First-principles data

r2SCAN run on PbZn4Te5 (space group I-4m2) finished: hole conductivity effective mass (directional harmonic mean) = 0.307 m0
PET-OMat-S (machine-learned potential) run on ordered Sr0.5Ca0.5PdAl2Si (space group C2) finished: V/N = 19.3 Å3/atom
MS-PBEl run on ordered PbSnSe1.5Te0.5 (space group Amm2) (remark: doubtful: it includes the strain energy of another functional's geometry) finished: ΔHf = -0.36 eV/atom
MACE-MPA-0+D3(BJ) (machine-learned potential) run on Al2Se3S2 (space group Cm) finished: lowest zone-center optical phonon frequency (negative if imaginary) = -137.7 cm^-1
r2SCAN run on Sr3ZrTi2O9 (space group Cmmm), at a pressure of 6 GPa finished: electron effective mass = 0.64 m0
HSE06 run on Cu3Au-type Pt3Sn, uniaxial strain ∥ [111]: +2%, transverse dimensions constant finished: computed band gap = 0.00 eV
HSE06 run on Cs2NaMnH6 (space group P-3m1), +1.5% (0001) biaxial strain (remark: doubtful: the k-points may have missed a band edge, or a crossing of bands) finished: computed band gap = 2.63 eV
HSE06 run on PbAs (space group P-3m1) finished: computed band gap = 0.00 eV
TASK run on Mg2Cd3SSe4 (space group Imm2) finished: computed direct band gap = 2.993 eV
r2SCAN run on Ag2YAsO4 (space group P2/m), at the lattice parameters of Na2YAsO4 finished: reflectance at 589 nm = 32.76 %, refractive index at a wavelength of 589 nm = 3.515, imaginary refractive index (589 nm) = 0.725, refractive index at a wavelength of 193 nm = 1.894, imaginary refractive index (193 nm) = 1.254
r2SCAN run on Y2Ga2Se (space group R-3m), -3% (0001) biaxial strain finished: ε⊥ (normal to the (0001) plane) = 2.329 %
r2SCAN run on BeHgZn3Te5 (space group Imm2) finished: ΔHf = -0.44 eV/atom
PBEsol run on Fe5B2Si (space group I4/mcm), +2.4% strain applied along the [100] axis finished: density of states N(E) averaged over approximately EF ± 0.4 eV = 0.938 states/eV per atom, spin polarization near the Fermi level = -41.14 %, largest local spin magnetic moment μ_spin = 1.865 Bohr magnetons, ΔE vs. the undeformed cell = 4.007 meV atom⁻¹, uniaxial stress (+ tensile, − compressive) = 5.431 GPa
N12-SX run on Sr2FeTaO6 (space group P4/mmm), +2% (001) biaxial strain finished: total magnetic moment per atom = 0.50 μB/atom
SCAN run on YbH4N2 (space group I41/amd) (remark: 4f levels left out) finished: computed band gap = 2.79 eV
r2SCAN run on nickel carbonate (space group R-3c), -1% strain applied along the [1-100] axis (remark: not the ground state) finished: a-axis lattice constant = 4.567 Å, lattice parameter c = 14.66 Å, ρ = 4.439 g cm⁻³, mean nearest-neighbour (NN) spacing = 1.442 Å, shortest center-to-vertex distance in the Ni coordination polyhedron = 2.055 Å, maximum distance from Ni to its first-shell neighbors = 2.068 Å [observed: unstrained NiCO3 (R-3c): density 4.39 g/cm³ (298 K); unstrained NiCO3 (calcite type, R-3c): a = 4.598, c = 14.723 Å (299 K, X-ray diffraction)]
r2SCAN run on CaIn2S4 (space group I422) finished: V/N = 24.6 Å3/atom [observed: CaIn2S4 (Fd-3m): volume 22.33 Å³/atom (diffraction)]
HSE06 run on Sr2Pd3ZnGe4 (space group P-4m2), +1% strain applied along the [001] axis finished: computed band gap = 0.00 eV
r2SCAN+D3(BJ) run on AuH4WNTe4 (space group I-4), at the lattice parameters of AgH4WNTe4 finished: computed direct band gap = 0.942 eV
r2SCAN-L run on ytterbium oxyselenide (space group P-3m1), at a pressure of 3 GPa finished: V/N = 15.9 Å3/atom [observed: Yb2O2Se (P-3m1) at ambient pressure: volume 16.41 Å³/atom (diffraction)]
PBEsol run on Co4Fe3Ni (space group P-4m2) finished: a-axis lattice constant = 3.450 Å, lattice parameter c = 7.194 Å, ρ = 8.961 g cm⁻³, mean nearest-neighbour (NN) spacing = 2.439 Å, shortest center-to-vertex distance in the Co coordination polyhedron = 2.439 Å, maximum distance from Co to its first-shell neighbors = 2.530 Å
PBEsol run on NbCr4Al3 (space group P4/mmm) (remark: doubtful) finished: MAE (positive for easy axis) = 0.027 meV atom⁻¹, MCA energy density (+ easy axis, − easy plane) = 0.315 MJ/m³
PBEsol+D3(BJ) run on C2H6Cl2SSe (space group P2_1) finished: computed band gap = 2.66 eV
r2SCAN run on MgCd2Sn2Te5 (space group R-3m) finished: computed band gap = 0.00 eV